We ran DFT-r2SCAN on monoclinic LaLi₂ScTe₄ (#10) and found that its mean interatomic distance between lithium and its 6 nearest neighbouring atoms is 3.078 Å.

When monoclinic HfS₂Te₂Zr (#8) (biaxially strained by -1% in the (100) plane) is calculated with r²SCAN+D3(BJ), the unit cell dimension a is 14.06 Å, the cell parameter along the b axis is 3.787 Å, the c lattice constant is 6.508 Å, the density is 6.104 g/cm^3, the average nearest-neighbor distance is 2.645 Å and the minimum first-shell coordination distance d_min of S is 2.508 Å.

In experiments on ClK (sylvite, Fm-3m), the density is 1.987 g/cm³ (single crystal, 298 K). When hexagonal ClK (#194) is calculated with DFT-PBEsol, the density is 1.645 g/cm^3, the average nearest-neighbor distance is 3.059 Å, the unit cell dimension a is 5.299 Å, the c lattice constant is 6.187 Å and the average of the 4 shortest interatomic distances from the K site is 3.068 Å.

When rhombohedral SSe₂Y₂ (#166) is calculated with HSE06+D3, the lowest Γ-point phonon frequency excluding acoustic modes (imaginary reported as negative) is 54.39 cm⁻¹.

We ran DFT-PBEsol on tetragonal Cd₃Te₅Zn₂ (#119) (remark: without LO-TO splitting) and found that its highest phonon wavenumber at q = 0 (without LO–TO splitting) is 183 cm⁻¹.

When orthorhombic AlAs₃In₃P (#25) is calculated with DFT-PBEsol, the highest Γ-point phonon frequency of the simulation cell is 372.4 cm⁻¹ and the formation energy referenced to the Pmm2 phases of In₃AlP₄ and In₃AlAs₄ is 2.885 meV/atom.

We ran TPSS on rock-salt BaTe (#225) and found that its computed Eg is 1.71 eV.

Measurements on NO2 (Im-3) find a volume of 12.94 Å³/atom (100 K, diffraction). When cubic NO2 (Im-3) is calculated with rVV10, the average volume per atom is 12.8 Å^3/atom.